Calculated properties

HSEsol run on Cu₂CrScO₄ (P2/m), constrained to the Cu₂CrGaO₄ lattice finished: net magnetic moment μ = 0.0 μ_B/atom
DFT-r2SCAN run on CsNaCdO₂ (C2/m) finished: average distance from Cs to the nearest atom = 2.879 Å
DFT-r2SCAN run on Ti₆Sn₂O (P3̄m1) finished: cell volume per atom = 16 Å³ per atom
rVV10 run on HfSn₃S₃Se₅ (P3m1) finished: cell volume per atom = 26 Å³ per atom
AM05 run on Au₂Cu₃In (P6̄2m) finished: D(E) averaged from about 0.2 eV below to about 0.2 eV above EF = 0.336 states/eV per atom
PET-OMat-S (machine-learned potential) run on InGa₂N₃ (Imm2) finished: cell volume per atom = 13 Å³ per atom
DFT-HSE06 run on CaAg₃Ga₂ (Cmmm) finished: bulk modulus B0 = 67 GPa
DFT-HSE06 run on NiSe₆Br₂ (P1̄) finished: computed E_gap = 1.8 eV
DFT-r2SCAN run on GaAlSb2 (R3m) finished: enthalpy of formation = -0.2 eV/atom
HSEsol+SOC run on CaPtZnAl₂ (I4mm) finished: D(E) averaged from about 0.2 eV below to about 0.2 eV above EF = 0.398 states/eV per atom
r2SCAN-L run on K₃O₄Br (I4/mmm) finished: cell volume per atom = 22 Å³ per atom
DFT-PBEsol run on GeHfO₃ (R3m) finished: static εr = 15
DFT-PBEsol run on YGaAl₂N₄ (P4̄2m) finished: Debye temperature from elastic constants = 521.9 K
DFT (LDA) run on ordered CdS₀.₅Se₀.₅ (P4̄m2), +4.5% biaxial strain parallel to (110), zero out-of-plane strain finished: strain energy = 37.20 meV per atom, half-trace of the in-plane stress tensor (compression negative) = 4.933 GPa
r2SCAN+D4 run on ordered In₀.₅Ga₀.₅S (Pmn2₁), ε_[010] = -2.4%, uniaxial finished: strain energy = 4.244 meV per atom, applied uniaxial stress (σ > 0 for tension) = -2.510 GPa
r2SCAN+SOC run on K₂NaLuF₆ (I4/m), constrained to the Rb₂NaLuF₆ lattice finished: computed E_gap = 5.6 eV
DFT (LDA) run on AgCuSn (Cc), constrained to the AgCuAl lattice finished: D(E) averaged from about 0.2 eV below to about 0.2 eV above EF = 0.254 states/eV per atom
DFT-PBEsol run on tellurium dioxide (Fdd2), +3% shear, axes [100] and [010] (remark: doubtful: it relaxed to a cell whose proportions differ from the given one's by over 8%; without LO-TO splitting) finished: highest phonon wavenumber at q = 0 (without LO–TO splitting) = 704 cm⁻¹ [observed: unstrained TeO2 (alpha-TeO2 tetragonal, P41212): highest zone-centre phonon = 784 cm⁻¹ (single crystal, polarized Raman)]
PET-OMat-S (machine-learned potential) run on LiMgInO₃ (Imm2) finished: cell volume per atom = 11 Å³ per atom
PET-OMAD-S+D3(BJ) (machine-learned potential) run on BaSr₂CaS₄ (Cmmm) finished: enthalpy of formation = -2.3 eV/atom
rev-vdW-DF2 run on Hg5Zn2Se7 (I-4m2) finished: cell volume per atom = 28 Å³ per atom
DFT-r2SCAN run on RuCu7 (P4/mmm) finished: D(E) averaged from about 0.2 eV below to about 0.2 eV above EF = 0.759 states/eV per atom
r2SCAN+D4 run on CsCl-type KH (Pm-3m), +2.4% biaxial strain in the (001) plane, other dimensions held finished: strain energy = 3.632 meV per atom, half-trace of the in-plane stress tensor (compression negative) = 1.234 GPa
DFT-PBEsol run on Ag₃UO₄ (I4/mmm) (remark: without LO-TO splitting) finished: highest phonon wavenumber at q = 0 (without LO–TO splitting) = 495 cm⁻¹
r2SCAN+D3(BJ)-ATM run on Heusler ScPd₂In (Fm3̄m) finished: D(E) averaged from about 0.2 eV below to about 0.2 eV above EF = 0.466 states/eV per atom, average Fermi velocity = 6.812 10⁵ m/s
PET-OMat-S (machine-learned potential) run on ordered Ge₀.₂₅Si₀.₇₅ (P2/m), (010)-plane biaxial strain: -0.5% finished: cell volume per atom = 21 Å³ per atom
DD-RSH-CAM run on zinc silicon nitride (R3̄m) finished: computed minimum direct energy gap = 5.014 eV
PET-MAD-S 1.6 (machine-learned potential) run on barium triselenide (P4̄2₁m), at 1.5 GPa finished: lattice thermal conductivity (κxx + κyy + κzz)/3 at 300 K = 1.273 W/m·K, lattice thermal conductivity κ⊥ (normal to c) at 300 K = 1.267 W/m·K, c-axis κ_lat at 300 K = 1.284 W/m·K, κl,avg (300 K, no isotope scattering) = 1.281 W/m·K [observed: BaSe3 (P-421m) at ambient pressure: thermal conductivity = 1.07 W/(m K) (polycrystal, 295 K, total thermal conductivity of a semiconductor)]
PET-OMat-S (machine-learned potential) run on W₃RuN₄ (P3m1) finished: wavenumber of the lowest-lying optical phonon at the Brillouin zone centre (negative if imaginary) = 42.99 cm⁻¹
AM05 run on ScGa₂N₃ (Imm2) (remark: doubtful) finished: orientationally averaged effective hole mass (harmonic average) = 1.942 m₀
r2SCAN+SOC run on Zn4SnSe5 (I4/mmm) finished: D(E) averaged from about 0.2 eV below to about 0.2 eV above EF = 0.191 states/eV per atom
DFT-PBEsol run on HfCoZn (Cmcm) finished: Debye temperature from elastic constants = 351.4 K